NdCrO3 (Pnma): theory against experiment

Volume: calculated: HSE06 hybrid DFT 11.45 Å³/atom; r2SCAN meta-GGA 11.5 Å³/atom; DFT (PBE) 11.7 Å³/atom; r2SCAN+U 11.55 Å³/atom; r2SCAN+U+rVV10 11.44 Å³/atom | experiment: 11.33 Å³/atom (diffraction)